At the DFT (r2SCAN) level, HfSiO₄ (No. 5) shows an electron band mass of 0.65 m0.

According to DFT-PBEsol, VCoSi (No. 38) ((001) biaxial strain, ε = +3%) (remark: doubtful) has a strain energy of 27.50 meV/atom.

At the WC level, NaCl-type CeO (remark: doubtful) shows a density of states within about 0.2 eV of the Fermi energy of 1.486 states/eV per atom.

According to DFT-PBE, Fe5Co4Pt2Ni3 (P4mm) (-1.5% uniaxial strain along [001]) has a volume of 12 Å^3/atom.

According to EAM (force field), ZrGa2-type TiAl₂ (+2% uniaxial strain parallel to [010]) has a strain energy of 2.256 meV/atom and a longitudinal stress in uniaxial tension (+) or compression (−) of 2.182 GPa.

At the DFT (LDA) level, rock-salt YSe (Fm-3m) (+2.4% biaxial strain in the (001) plane) shows a lowest zone-center optical phonon frequency (negative if imaginary) of 191.0 cm-1.

According to DFT-PBEsol, VMn₂Tl (No. 225) (in the unit cell of VMn₂Al) (remark: doubtful) has a density of states within about 0.2 eV of the Fermi energy of 0.801 states/eV per atom, an average Fermi velocity of 2.070 10⁵ m/s, a spin polarisation of the electronic states near the Fermi level of -72.81 %, a Hill shear modulus of 79.55 GPa, a VRH-averaged elastic modulus E of 222.0 GPa and a single-crystal elastic constant C11 of 402.2 GPa.

At the vdW-DF2 level, dhcp Pd shows a density of states within about 0.2 eV of the Fermi energy of 2.579 states/eV per atom, an average Fermi velocity of 1.934 10⁵ m/s and an energy relative to the I4/mmm phase of 5.25 meV/atom.

At the PET-OMAD-S (machine-learned potential) level, Ru3WO8 (R-3) (+2.4% biaxial strain in the (0001) plane) shows a strain energy of 16.57 meV/atom and a mean biaxial stress (tension positive) of 10.81 GPa.

At the WC level, TiYAl₂O₆ (No. 164) shows a spin polarisation of the electronic states near the Fermi level of 100 % and a highest spin moment of any atom of 0.910 μB.

According to rev-vdW-DF2, Zn₃GeO₄ (No. 160) ((0001) biaxial strain, ε = -0.5%) (remark: doubtful: the gap is so narrow that the bands may be inverted) has an electron band mass of 0.16 m0.

At the DFT-PBE level, a sheet of Sb2STe2 (remark: doubtful) shows an ionization potential of 5.8 eV.

At the DFT (LDA) level, wurtzite CdTe (No. 186) shows a volume of 34 Å^3/atom. In the lab, CdTe (F-43m) shows a volume of 34.01 Å³/atom (diffraction).

At the AM05 level, cubic perovskite BaMoO₃ (No. 221) shows a density of states within about 0.2 eV of the Fermi energy of 0.364 states/eV per atom.

At the SCAN level, SrAlSiH (No. 156) shows a volume of 19 Å^3/atom.

At the WC level, RuCoPtRh (P4mm) shows a density of states within about 0.2 eV of the Fermi energy of 1.187 states/eV per atom, an average Fermi velocity of 3.592 10⁵ m/s, a spin polarisation of the electronic states near the Fermi level of -25.46 % and a highest spin moment of any atom of 1.453 μB.

According to DFT-PBEsol, PbAl₂HfO₆ (No. 123) (remark: doubtful: it includes the strain energy of another functional's geometry) has a formation energy from the elements of -2.6 eV atom⁻¹.

According to rev-vdW-DF2, W₂Ti₂S₇Se (No. 8) has a density of states within about 0.4 eV of the Fermi energy of 0.513 states/eV per atom.

At the DFT-PBEsol level, YAl₂BN₄ (No. 8) (external pressure of 6 GPa) shows a theoretical band gap of 1.8 eV.

According to PBE0, BiVC2 (P63mc) has a theoretical band gap of 1.1 eV.

At the DFT-PBE level, Sc₂Os₃Co₂B₄ (No. 55) shows a highest spin moment of any atom of 0.000 μB.

At the RPBE level, TlScS₂ (No. 194) (ε_biax = +2% in the (0001) plane, all other strains zero) shows a theoretical band gap of 1.1 eV. Experimentally, unstrained TlScS2 (P63/mmc) has a band gap of 1.51 eV (optical).

At the DFT-PBEsol level, BaPbTi₂O₆ (No. 25) ((001) biaxial strain, ε = +1.5%) shows a first-shell Ba bond distance (max.) of 2.926 angstrom and a strain along the (001) plane normal of -2.174 %.

According to SevenNet-l3i5 (machine-learned potential), L10 CoPt has a lowest zone-center optical phonon frequency (negative if imaginary) of 133.2 cm-1.

According to DFT-PBEsol, Si₅GeN₈ (No. 6) (-1.2% uniaxial strain parallel to [010]) has an electron band mass of 0.75 m0.

According to DFT-PBE, KLaHfTiO6 (F-43m) has a formation energy from the elements of -3.1 eV atom⁻¹.

According to MACE-MPA-0 (machine-learned potential), HgZn₃S₃Se (No. 156) has an incompressibility of 59 GPa.

At the PBE+D3(BJ) level, CuScI3Br (Cm) (on the lattice of CuGaI3Br) shows a theoretical Eg^dir of 0.363 eV.

According to DFT (LDA), InGaAsBi (Pmm2) has an incompressibility of 52 GPa.

At the DFT-PBEsol level, Zr₆CB₅ (No. 12) (in the unit cell of Zr₆CN₅) shows a density of states within about 0.4 eV of the Fermi energy of 0.429 states/eV per atom.

According to hybrid DFT (HSE06), Hf₃Sn₃N₈ (No. 174) has a theoretical Eg^dir of 2.255 eV.

According to DFT (LDA), In₂SSe₂ (No. 164) ((0001) biaxial strain, ε = +2%) has a theoretical band gap of 0.0 eV.